MnAs₂O₆ [P6₃/mcm]; r2SCAN meta-GGA; net moment 0.00 μB/atom
CuBe₃AlO₅ [P6₃mc]; r2SCAN+U; density 4.09 g/cm³; energy above competing phases 11 meV/atom
Sr₄Ir₂O₉ [P321]; r2SCAN meta-GGA; density 6.67 g/cm³; energy above competing phases 36 meV/atom; cohesive energy 5.25 eV/atom
Mg₂TaN₃ [Cmcm]; r2SCAN meta-GGA; bulk modulus 158 GPa
AsF₅ [P6₃/mmc]; rev-vdW-DF2; volume 15.1 Å³/atom; vs observed: volume = 15.42 Å³/atom (diffraction)
HfNb₂AlC₂ [P6₃/mmc]; r2SCAN meta-GGA; density 8.28 g/cm³; cohesive energy 7.10 eV/atom; states at Fermi level 0.254 per eV per atom
Sr₁₂Al₁₄O₃₃ [P1]; r2SCAN meta-GGA; net moment 0.00 μB/atom
Zn₄Sb₂Te₃ [P4̄m2]; r2SCAN+rVV10; volume 29.8 Å³/atom
SrCu16Be7Si8Te32 [P-42m]; HSEsol; net moment 0.00 μB/atom
PbGe₁₂Si₁₁O₄₈ [C2], (111) facet; r2SCAN meta-GGA; surface energy 0.98 J/m2
Ti3CrC4 [P63/mmc]; DFT (PBEsol); energy of formation -0.72 eV/atom
Ge₃Sb₂Se₆ [C2/m]; r2SCAN+D4; energy of formation -0.22 eV/atom